Simulation summary

tetragonal Bi3S3O2 (I4/mmm, #139), (001) in-plane biaxial strain of +1.6% by HSE06+D3(BJ) => theoretical minimum direct band gap 0.753 eV, energy relative to the unstrained structure 6.775 meV per atom, half-trace of the in-plane stress tensor (compression negative) 3.364 GPa
MgTlF3 fluoroperovskite by HSE06 => theoretical minimum direct band gap 5.389 eV
tetragonal Na2InNbO4 (I-42m, #121) by DD-RSH-CAM => theoretical minimum direct band gap 4.787 eV
orthorhombic SnTe (stannous telluride) (Pnma, #62), (100) in-plane biaxial strain of -1% by r2SCAN+rVV10 (remark: doubtful: the gap is so narrow that the bands may be crossed or inverted) => theoretical minimum direct band gap 0.592 eV [measured: unstrained SnTe (NaCl type, Fm-3m): band gap = 0.18 eV (300 K)]
orthorhombic Bi2OS2 (Ibam, #72), under +4.5% shear between [100] and [001] by HISS+SOC => theoretical minimum direct band gap 2.083 eV [measured: Bi2OS2 (P4/nmm): optical gap = 0.99 eV (from a Tauc plot that assumes a direct transition, at an unstated temperature, by diffuse reflectance, on a powder)]
wurtzite aluminium nitride, under +4.5% shear between [1-100] and [11-20] by r2SCAN => theoretical minimum direct band gap 4.920 eV [measured: unstrained AlN (wurtzite, P63mc): band gap = 6.2 eV (300 K, direct)]
pyrite-type PbO2 (Pa-3) by revM11 => theoretical minimum direct band gap 4.093 eV
tetragonal Mg2CuGaSe4 (I-42m, #121) by DSH => theoretical minimum direct band gap 2.981 eV
RbNaLi2Te2 (P4mm) by optB88-vdW => theoretical minimum direct band gap 1.936 eV
tetragonal ordered In0.5Al0.5Sb (P-4m2, #115), (001) in-plane biaxial strain of -0.8% by DD-RSH-CAM => theoretical minimum direct band gap 1.118 eV
Sr3AlO4F (I4/mcm) by r2SCAN+D3(BJ)-ATM => theoretical minimum direct band gap 5.500 eV
MgCd3SeTe3 (R3m), +1.2% shear strain between [11-20] and [0001] by HSE06 => theoretical minimum direct band gap 1.635 eV, energy relative to the unstrained structure 0.195 meV per atom, shear stress component 0.157 GPa
cubic Li9NSe3 (Pm-3m, #221), in the Li9NS3 lattice by HSE06 => theoretical minimum direct band gap 3.176 eV
trigonal SrSnTeO6 (P312, #149) by B3LYP => theoretical minimum direct band gap 4.954 eV
YInCO (R-3m) by SG4 => theoretical minimum direct band gap 0.452 eV
rhombohedral Pb6SnSe7 (R-3m, #166) by r2SCAN+rVV10 => theoretical minimum direct band gap 0.428 eV
Hf2TiRu3Fe3Si3 (Imm2) by HSE06 => theoretical minimum direct band gap 1.630 eV
rhombohedral K3SbSe3 (R3m, #160), in the K3SbTe3 lattice by HISS => theoretical minimum direct band gap 3.347 eV
orthorhombic ScZnGaO4 (Imma, #74) by DD-PBE0 => theoretical minimum direct band gap 5.248 eV
monoclinic SrSb2O4 (C2/m, #12) by r2SCAN => theoretical minimum direct band gap 3.545 eV
rhombohedral CdGaAsS (R3m, #160) by GW (G0W0@HSE06) => theoretical minimum direct band gap 1.761 eV
beta-PbO (Pbcm) by HSE06 => theoretical minimum direct band gap 3.263 eV [measured: PbO (P4/nmm): smallest direct gap = 2.84 eV (300 K, optical absorption)]
monoclinic CsHSe (Pm, #6) by LDA+SOC => theoretical minimum direct band gap 2.155 eV
ceria (ceric oxide) by r2SCANh => theoretical minimum direct band gap 3.209 eV [measured: smallest direct gap = 3.27 eV (cubic fluorite, powder, UV-vis absorption)]